DFT results

| formula | space group | case | lab value | theory | remark | result |
|---|---|---|---|---|---|---|
| Bi₂SSe₂ | - | freestanding sheet | - | GAM | doubtful | electron affinity 5.20 eV |
| Na3LiH12Si8O24 | P1 | - | - | DFT (r2SCAN) | - | density 2.280 g/cm³; mean distance to the nearest neighbour 1.398 Å; lattice constant a 7.076 Å; lattice constant b 8.619 Å; lattice constant c 9.761 Å; mean distance from Na to its 5 nearest neighbours 2.368 Å |
| BaIn₂O₄ | I4₁/amd, #141 | P_{O}, 1 in every 16 substituted | - | DFT (r2SCAN) | - | net spin moment of the cell 0.999 μB; largest spin moment on one atom 0.319 μB |
| SrZnO₂ | P3₁21, #152 | Znᵢ⁰, periodic cell with 36 atoms | SrZnO2 (Pnma): band gap = 3.95 eV (nanostructure, optical absorption edge) | DFT (r2SCAN) | - | calculated widest gap near the Fermi level 1.975 eV; calculated gap between filled and empty levels 1.975 eV |